DFT results

DFT-r2SCAN run on Co6PdFe2 (space group C2/m) finished: volume = 11.6 Å³ per atom
r²SCAN+D4 run on Ga3ZnCa (space group I-4m2), (1 0 0) facet, slab thickness = 8.3 Å finished: density of states within about 0.2 eV of the Fermi level = 0.357 states/eV per atom
HISS run on Mo4S5Se2Te, neutral tellurium antisite on the selenium site (site 2 of 2) in a sheet, supercell size: 36 atoms (remark: doubtful) finished: ionization potential = 5.76 eV
PET-OMat-S+D3(BJ) (machine-learned potential) run on Mg2Cd3Se3Te2 (space group Cm), neutral Te vacancy (next to 1 Cd and 3 Mg), 30-atom cell, from the pure elements finished: defect formation energy = 2.75 eV
SevenNet-0 (machine-learned potential) run on AlCoFe (space group P3m1), neutral iron vacancy (8-fold site), 36-atom simulation cell, with respect to the elemental phases finished: defect formation energy = 2.20 eV
DFT-PBEsol run on Ga4ZnAs4S (space group R3m) finished: hole mass (harmonic mean over directions) = 0.105 m_e, shear modulus (Hill average) = 41.41 GPa, Young's modulus (Hill average) = 103.8 GPa, elastic constant C11 = 133.6 GPa, elastic constant C12 = 42.25 GPa
PBEsol+DMFT run on ordered W0.6Mo0.4 (space group R-3m) finished: largest lasting moment of a d shell in the paramagnet = 0.071 μB, largest instantaneous moment of a d shell = 1.722 μB, mass enhancement of the quasiparticles = 1.040
DFT-r2SCAN run on Zn4HgCd3S8 (space group Pm), substitutional lithium impurity at the zinc site (site 1 of 4), 1 out of 8 finished: lattice constant a = 6.881 Å, lattice constant b = 3.955 Å, lattice constant c = 13.34 Å, mean distance from the doped site to its 4 nearest neighbours = 2.404 Å, change in volume per atom = -0.256 %
r²SCAN+D3(BJ) run on RbO2 (space group C2/c) finished: volume = 18.5 Å³ per atom [observed: RbO2 (I4/mmm): volume 21.23 Å³/atom (diffraction)]
DFT-r2SCAN run on HfTaNb2C4 (space group R3m) finished: lattice constant a = 3.191 Å, lattice constant c = 31.27 Å
rVV10 run on BSe (space group R3m), 2D slab, 4-layer finished: calculated smallest direct gap = 2.678 eV
DFT-PBEsol run on Al5CoNb (space group P4/mmm), neutral cobalt vacancy, 28-atom simulation cell, with respect to the elemental phases finished: defect formation energy = 2.02 eV
DFT-HSE06 run on LiRbO (space group Pnma) finished: calculated band gap = 3.92 eV
DFT-HSE06 run on ordered InP0.5Sb0.5 (space group P1), neutral phosphorus antisite on the antimony site (site 2 of 2), supercell size: 36 atoms finished: calculated widest gap near the Fermi level = 0.503 eV, calculated gap between filled and empty levels = 0.503 eV
r²SCAN+D3(BJ)-ATM run on orthorhombic LaTiO3 (space group Pnma), (100) surface, 5.6 Å film finished: surface energy = 1.43 J/m²
PET-OMat-S (machine-learned potential) run on Cu4Pd5 (space group I4/mmm), (1 1 0) facet, slab thickness = 17.0 Å finished: surface energy = 1.50 J/m²
DFT-HSE06 run on PdCaO3 (space group Cmcm), substitutional sulfur impurity at the oxygen site (5-fold site), 1 out of 30 finished: calculated widest gap near the Fermi level = 2.377 eV, calculated gap between filled and empty levels = 2.377 eV
DFT-HSE06 run on CaCO3-IIIb (space group P-1), (100) surface, 8.7 Å film (remark: doubtful: it includes the strain energy of another functional's geometry) finished: surface energy = 0.39 J/m² [observed: CaCO3 (R-3c): surface energy 0.23 J/m² (single crystal, solid-vapour)]
SevenNet-l3i5 (machine-learned potential) run on Ca4PrB3O10 (space group Cm), neutral B vacancy (site 1 of 2), 36-atom cell, from the pure elements finished: defect formation energy = 8.86 eV
MACE-MPA-0+D3(BJ) (machine-learned potential) run on Zr7HfN8O4 (space group Imm2) finished: bulk modulus = 138 GPa
LAK run on Si2CGe (space group Cm), substitutional gallium impurity at the silicon site (site 4 of 6), 16.7% Ga doping finished: density of states within about 0.4 eV of the Fermi level = 0.121 states/eV per atom
GFN1-xTB (tight binding) run on Ga5MgO8 (space group F-43m) finished: bulk modulus = 112 GPa
r²SCAN+rVV10 run on YSc2Pt9 (space group P4/mmm), Ta substituting for Sc, 1 in 4 finished: density of states within about 0.4 eV of the Fermi level = 0.509 states/eV per atom
DFT-PBEsol run on VCa2N3 (space group Cmc21), neutral nitrogen vacancy (5-fold site), 36-atom simulation cell, with respect to the elemental phases finished: defect formation energy = 3.35 eV
revPBE0 run on Ta2AlLaO8 (space group Cm) finished: calculated widest gap near the Fermi level = 5.750 eV, calculated gap between filled and empty levels = 5.750 eV
DFT-PBEsol run on ScIn2LaO6 (space group P1) finished: energy of formation = -2.55 eV per atom
DFT-HSE06 run on MoZr2B6 (space group P6/mmm), substitutional titanium impurity at the zirconium site, 1 out of 12 finished: density of states within about 0.4 eV of the Fermi level = 0.248 states/eV per atom, spin polarisation near the Fermi level = 0.98 %, largest spin moment on one atom = 0.569 μB
DFT-PBEsol run on Al5InAs6 (space group C2) finished: lowest optical phonon at the zone centre (negative if imaginary) = 67.92 cm⁻¹
DFT-r2SCAN run on Y2GaTe (space group R-3m), (11-20) surface, 10.1 Å film finished: density of states within about 0.2 eV of the Fermi level = 0.593 states/eV per atom
DFT-PBEsol run on BeTlCl3 (space group C2/m), (110) surface, 13.5 Å film finished: electron affinity = 2.68 eV
DFT-PBEsol run on CdTe, substitutional tungsten impurity at the cadmium site, 1 out of 16 (remark: doubtful) finished: net spin moment of the cell = 0.248 μB, largest spin moment on one atom = 0.160 μB
HSE12 run on Ba4SbBr5 (space group C2/m), (110) surface, 4.7 Å film finished: ionization potential = 4.23 eV